GGA-PBE gives the (001) surface of LuNi<sub>4</sub>As<sub>2</sub> (lutetium nickel arsenide) (space group P4<sub>2</sub>/mnm, #136) (thickness t = 9.3 Å) a work function of 4.2 eV.
GGA-PBE gives intermetallic CoAg (11-20) (space group R-3m, #166) (thickness t = 9.5 Å) a work function of 4.2 eV.
Experimentally, Sn (I41/amd) has a work function of 4.42 eV. GGA-PBE gives bct tin (110) (space group I4/mmm, #139) (thickness t = 20.1 Å) a work function of 4.0 eV.
GGA-PBEsol gives the (0001) surface of Ti<sub>3</sub>AgS<sub>3</sub> (titanium silver sulfide) (space group P6<sub>3</sub>/mmc, #194) (thickness t = 4.5 Å) a work function of 3.7 eV.